| Formula | Space group | Case | Functional | Computed band-gap energy [eV] | expt. |
|---|---|---|---|---|---|
| NbWMoS6 | Cm, No. 8 | 2D form, 1-layer | PBE+D3(BJ) | 0.00 | - |
| Na2S | Pnma, No. 62 | (010) surface, film 6.5 angstroms in thickness | HSE06 | 2.68 | - |
| B1 ScSb | - | (001) surface, film 14.7 angstroms in thickness | RPBE | 0.00 | - |
| WRu | R-3m, No. 166 | (11-20) surface, film 6.9 angstroms in thickness | PBEsol | 0.00 | bulk WRu (phase not stated): band gap = 0 eV (a metal, no gap) |
| LaCu2 | P6/mmm, No. 191 | (11-20) surface, film 8.6 angstroms in thickness | PBE | 0.00 | - |
| BiTeI | P3m1, No. 156 | 2D form, 3-layer stack | PBE+D3(BJ) | 0.84 | bulk BiTeI (P3m1): optical gap = 0.45 eV (295 K, indirect edge, includes energy of participating phonon, absorption edge) |
| Mo2S3Se | Cm, No. 8 | 2D form, 2-layer stack | vdW-DF | 0.99 | Mo2S3Se (alloy, P63/mmc): optical gap = 1.79 eV (1 layer, photoluminescence) |
| Sn4TeSSe6 | Cm, No. 8 | - | PBE+D3(BJ) | 0.00 | - |
| Ag2Ti2SiGe | Pmn21, No. 31 | (100) surface, film 3.8 angstroms in thickness | r2SCAN | 0.00 | - |
| 6R-TaSe2 | R3m | sheet, 1 layer | PBE | 0.00 | bulk TaSe2 (2H, P63/mmc): band gap = 0 eV (a metal, no gap) |
| diamond cubic Sn | - | (111) surface, H-passivated thin film, t = 15.1 Å | PBEsol | 0.00 | bulk Sn (α, Fd-3m): band gap = 0.0 eV (300 K) |
| ZrO2 | - | (001)-oriented film, slab thickness of about 8 Å | LDA | 2.96 | - |
| Sr2HgSn | I4/mmm, No. 139 | - | HSE06@PBE | 0.51 | - |
| CdCl2 | R-3m, No. 166 | 2D form, 2-layer stack | rev-vdW-DF2 | 3.61 | bulk CdCl2 (R-3m): band gap = 6.4 eV (single crystal, near-normal-incidence reflectance) |
| NaSbTe2 | P3m1, No. 156 | - | HSE06@PBE | 0.68 | NaSbTe2 (alloy, Fm-3m): band gap = 0.47 eV |
| LiAlO2 | P41212 | (001) surface, 4.7 Å film | HSE06@PBE | 5.12 | - |
| cubic SrF2 | - | (111) surface, film 10.0 angstroms in thickness | HSEsol | 8.30 | - |
| Mg2SiO4 | Pbam, No. 55 | (010) surface, film 8.8 angstroms in thickness | PBEsol | 3.62 | bulk Mg2SiO4 (forsterite, Pnma): band gap = 8.7 eV (300 K, normal-incidence specular reflectance) |
| SrPbF4 | R-3m | (11-20) surface, 8.4 Å film | HSE06@PBE | 6.26 | - |
| La2CoNi7Zn2 | P-6m2, No. 187 | - | optB88-vdW | 0.00 | - |
| CsO3Cl | R3m | - | HSE06@PBE | 6.99 | - |
| ScInN2 | P4/mmm | (110) surface, 9.1 Å film | HSEsol | 0.92 | - |
| orthorhombic GeS | Pnma | sheet, 2 layers | LDA | 1.39 | GeS (Pnma): band gap = 1.6 eV (nanostructure, 60 layers, absorption edge) |
| vacancy-ordered double perovskite Rb2PtCl6 | Fm-3m, No. 225 | - | RPBE | 1.86 | - |